DFT results

zirconium selenide ZrSe2 (#164); PBE+D3(BJ); ρ 5.696 g/cm³; mean nearest-neighbour (NN) spacing 2.682 Å; length of lattice vector a 3.733 Å; unit cell dimension c 6.018 Å; Zr-site bond length averaged over the 6 nearest neighbours 2.682 Å; vs lab value: density = 5.47 g/cm³, a = 3.8, c = 6.19 Å (CdI2 type (C6))
RuCo4Cu (C2/m), -1.2% uniaxial strain along [100]; PBE; density of states N(E) averaged over approximately EF ± 0.2 eV 1.280 states/eV per atom; spin polarization near the Fermi level -33.84 %; largest local magnetic moment (spin contribution) 1.525 μB; strain-induced change in total energy 1.593 meV atom⁻¹; uniaxial stress (+ tensile, − compressive) -3.792 GPa
hafnium titanium silicide HfTi5Si6 (#47); rSCAN (remark: doubtful: it includes the strain energy of another functional's geometry); enthalpy of formation -0.5 eV/atom
gallium antimonide GaSb, -1% biaxial strain in the (001) plane; PBEsol; strain-induced change in total energy 1.749 meV atom⁻¹; avg. in-plane stress (+ = tension) -0.895 GPa
W4SSe7 (Pm), +1% biaxial strain in the (001) plane, other dimensions held; PBE+D3(BJ); mean nearest-neighbour (NN) spacing 2.510 Å; d_min(W–first shell) 2.417 Å; maximum distance from W to its first-shell neighbors 2.551 Å
ordered SnS0.5Se0.5 (#166), on the lattice of Pb2SSe; PBEsol; mean nearest-neighbour (NN) spacing 2.991 Å; Sn-site bond length averaged over the 6 nearest neighbours 3.001 Å
magnesium zinc sulfide Mg2ZnS3 (#164); PBEsol (remark: without LO-TO splitting); highest optical phonon frequency at Γ 379 1/cm
bismuth antimonide BiSb (#123), started as P4/mmm; r2SCAN+SOC; density of states N(E) averaged over approximately EF ± 0.2 eV 0.537 states/eV per atom
lead germanide PbGe (#119); MACE-MPA-0 (machine-learned potential); average volume per atom 26 A^3/atom
S5SeVW2, two-dimensional (2D) nanosheet; LDA (remark: doubtful); WF 6.0 eV
MgScS2I (I-4m2); PBE0; calculated minimum direct band gap 3.929 eV
anti-NiAs-type NNb, +3% biaxial strain in the (0001) plane; PBEsol; average volume per atom 11 A^3/atom; vs lab value: unstrained NNb (P63/mmc): volume = 10.55 Å³/atom (diffraction)
barium strontium zirconium oxide BaSrZr2O6 (#25), +1.2% uniaxial strain along [001]; LDA; maximum distance from Zr to its first-shell neighbors 2.167 Å; mean ε_trans -0.280 %
Ba2CaFeO4 (Pmmm); PBEsol; average volume per atom 17 A^3/atom
CIn2O (#187); MACE-MPA-0 (machine-learned potential) (remark: without LO-TO splitting); highest optical phonon frequency at Γ 310 1/cm
intermetallic Co2Al (#164); r2SCAN+rVV10 (remark: doubtful: it includes the strain energy of another functional's geometry); enthalpy of formation -0.3 eV/atom
intermetallic Be3Ti (#166); CHGNet 0.3.0 (machine-learned potential); average volume per atom 10 A^3/atom
O6Si2Ti (#21), -2.25% biaxial strain in the (100) plane; optB88-vdW (remark: doubtful); CBM effective mass 3.00 m₀
AlO4P (#62); LDA; hole effective mass (harmonic mean over directions) 1.711 m₀
AsB (#194), at 3 GPa; GFN1-xTB (tight binding); K0 98 GPa; vs lab value: AsB (cubic, F-43m) at ambient pressure: bulk modulus = 142 GPa (single crystal)
vanadium tungsten molybdenum sulfide V2WMoS8 (#25), -0.8% biaxial strain in the (010) plane; PBE+D3(BJ); average volume per atom 17 A^3/atom
Nb2CS MAX phase (P63/mmc); PBEsol (remark: doubtful); density of states N(E) averaged over approximately EF ± 0.2 eV 0.417 states/eV per atom
AlAs2Ga3Sb2 (#160), +1.5% biaxial strain in the (0001) plane; PBE; strain-induced change in total energy 4.029 meV atom⁻¹; avg. in-plane stress (+ = tension) 1.629 GPa
scandium indium gallium nitride ScInGaN3 (#8), +1.6% biaxial strain in the (100) plane, other dimensions held; PET-OMAD-S (machine-learned potential); strain-induced change in total energy 7.240 meV atom⁻¹; avg. in-plane stress (+ = tension) 5.141 GPa